When Sr2Ga2B4O11 (P-1) is calculated with DFT-r2SCAN, the r2SCAN electronic dielectric constant is 3.08.
We ran DFT-r2SCAN on Nb3Ni7B2 (R-3m) and found that its mass per unit volume is 8.61 g/cc, its decomposition energy (negative if stable) is 130 meV atom⁻¹, its cohesive energy (E_coh) is 5.64 eV atom⁻¹ and its D(E_F) is 0.71 per eV per atom.
We ran DFT-r2SCAN on BeZrSi (Pnma) and found that its mass per unit volume is 4.96 g/cc, its cohesive energy (E_coh) is 5.40 eV atom⁻¹ and its D(E_F) is 0.205 per eV per atom. Experiment gives BeZrSi (filled NiAs type, P63/mmc) a density of 4.95 g/cm³ (X-ray diffraction).
We ran DFT-r2SCAN on Bi2Sr2Ba (P-3m1) and found that its V/N is 44.8 Å^3/atom.
When Pb3Pu2Ca3 (P6_3/mcm) is calculated with r2SCAN+rVV10, the total magnetic moment per atom is 1.32 μ_B/atom.
When tetragonal TiBaO3 is calculated with DFT-r2SCAN, the theoretical direct band gap is 2.70 eV. In the lab, it shows a smallest direct gap of 3.13 eV (tetragonal, single crystal, 298 K, from k^2 extrapolation, optical absorption edge).
When Au5Eu (P6/mmm) is calculated with DFT-PBE, the total magnetic moment per atom is 1.17 μ_B/atom. Experiment gives it a saturation moment per atom of 1.167 μB (single crystal, 2 K, saturation magnetisation).
We ran DFT-PBE on CrB-type PtZr and found that its total magnetic moment per atom is 0.00 μ_B/atom.
We ran r2SCAN+rVV10 on AuTe2Cl (Cmcm) and found that its mass per unit volume is 7.48 g/cc, its decomposition energy (negative if stable) is 46 meV atom⁻¹ and its cohesive energy (E_coh) is 2.84 eV atom⁻¹.
When Ru2BaO5Cl2 (C2) is calculated with DFT-r2SCAN, the max. AM spin splitting is 0.30 eV, the average AM spin splitting is 0.060 eV and the energy gain of the most stable altermagnetic configuration over the lowest non-altermagnetic one is 0.6 meV per magnetic atom.
When Li6Si2O7 (P-421m) is calculated with the RPA on the volume (on PBEsol's orbitals), the RPA equilibrium volume is 9.63 Å^3/atom. When it is measured, the volume is 9.68 Å³/atom (diffraction).
We ran DFT-PBE on Ga4Li (I4/m) and found that its formation energy is -0.13 eV atom⁻¹.